First-principles data

Formula; Space group; System; experiment; Functional; Remark; Result
monoclinic ordered Sc₀.₅Ga₀.₂₅Al₀.₂₅N; Cm; -; -; HSE; -; calculated smallest direct gap 2.681 eV
HfNbN2; P-6m2; -; -; MACE-MPA-0 (machine-learned potential); -; lowest ω_opt(Γ) (< 0 if imaginary) 143.6 1/cm
V2WMoS8; P-6m2; -1% biaxial strain in the (0001) plane; -; PBE+D3(BJ); -; net spin moment 0.1 μB/atom
monoclinic ordered Hf₀.₅Zr₀.₅N; C2/m; -; -; GGA-PBE; -; volume per atom 12 Å3/atom
monoclinic V₂Cs₄S₅; Cm; ε_biax = -1.6% in the (010) plane; -; GGA-PBEsol; -; "highest spin moment of any atom 1.411 Bohr magnetons; ΔE vs. the undeformed cell 1.042 meV per atom; mean in-plane stress σ_∥ (positive = tensile) -0.300 GPa"
GaAlP2; R3m; -; -; GGA-PBE; -; volume per atom 21 Å3/atom
trigonal Al₂InBSb₄; P3m1; -; -; WC; -; calculated energy band gap 0.0 eV
tetragonal AgIn₂Sr; P4/mmm; +3% uniaxial deformation along [100], cell otherwise fixed; -; GGA-PBEsol; without LO-TO splitting; maximum zone-center phonon frequency (no LO-TO splitting) 128 1/cm
hexagonal NiPt₂EuGe₂; P6₃/mmc; -; -; PBE+U; -; volume per atom 19 Å3/atom
CoSr₂O₂I₂; -; nanosheet; -; GGA-PBEsol; -; "average nearest-neighbor distance 2.534 Å; vertical distance between the top and bottom atoms 6.543 Å; lattice parameter a 4.031 Å; average Co-site bond length (4 nearest neighbors) 2.016 Å"
AlBN2; P-6m2; -; -; PBE+D3(BJ); without LO-TO splitting; maximum zone-center phonon frequency (no LO-TO splitting) 1231 1/cm
hexagonal Cu₄Hf₃As₂; P6̄2m; -; -; LAK; -; calculated energy band gap 0.0 eV
monoclinic Pt₃Ta₅Si₈; Pm; ε_biax = +2.25% in the (001) plane; -; WC; -; D(E) averaged from about 0.4 eV below to about 0.4 eV above E_F 0.440 states/eV per atom
AgFeC2O6; R-3; -; -; PET-OMat-S (machine-learned potential); not the ground state; "arithmetic mean of the Voigt and Reuss shear moduli 31.12 GPa; VRH-averaged elastic modulus E 82.35 GPa; elastic constant C11 169.9 GPa; elastic constant C12 60.57 GPa; elastic constant C13 48.44 GPa; elastic constant C33 86.95 GPa"
zinc-blende Sn₀.₅Ge₀.₅; -; -; -; PET-MAD-S 1.6 (machine-learned potential); -; ΔE_f 0.0 eV atom⁻¹
monoclinic InSc₅N₆; C2/m; ε_biax = -1.6% in the (001) plane; -; PET-OMAD-S (machine-learned potential); -; "ΔE vs. the undeformed cell 7.926 meV per atom; mean in-plane stress σ_∥ (positive = tensile) -7.213 GPa"
monoclinic ordered PtGe₀.₅Si₀.₅; P2₁/c; in the Ni₂GeSi lattice; -; GGA-PBE; -; "average nearest-neighbor distance 2.355 Å; mean first-shell distance at the Pt site 2.496 Å"
hcp aluminum; P6₃/mmc; -; -; GGA-PBEsol; -; "D(E) averaged from about 0.2 eV below to about 0.2 eV above E_F 0.408 states/eV per atom; mean magnitude of the group velocity on the Fermi surface 14.94 10⁵ m/s"
monoclinic Si₂GeO₆; C2; +3% (001) biaxial strain, out-of-plane dimension fixed; -; rigid-ion Morse (force field); -; "ΔE vs. the undeformed cell 5.401 meV per atom; mean in-plane stress σ_∥ (positive = tensile) 1.968 GPa"
tetragonal CeAsP; P4/nmm; -; -; MACE-MPA-0 (machine-learned potential); -; lowest ω_opt(Γ) (< 0 if imaginary) -73.69 1/cm
orthorhombic Ni₃PdSi₈; Cmmm; -; -; SevenNet-0 (machine-learned potential); -; ΔE_f -0.3 eV atom⁻¹
TaCo2; Fd-3m; -; -; r²SCAN; -; "D(E) averaged from about 0.2 eV below to about 0.2 eV above E_F 0.752 states/eV per atom; spin polarization around the Fermi energy 24.47 %; highest spin moment of any atom 1.518 Bohr magnetons"
orthorhombic bismuth selenide (Bi₂Se₃); Pnma; ε_biax = +1% in the (100) plane; -; GFN1-xTB (tight binding); -; "ΔE vs. the undeformed cell 1.743 meV per atom; mean in-plane stress σ_∥ (positive = tensile) 1.093 GPa"
defect chalcopyrite CdAl2S4; I-4; -; optical gap 3.94 eV (assuming a direct transition, at 85 K, from optical transmittance and reflectance, on a single crystal); HSE06@PBE; -; calculated smallest direct gap 4.026 eV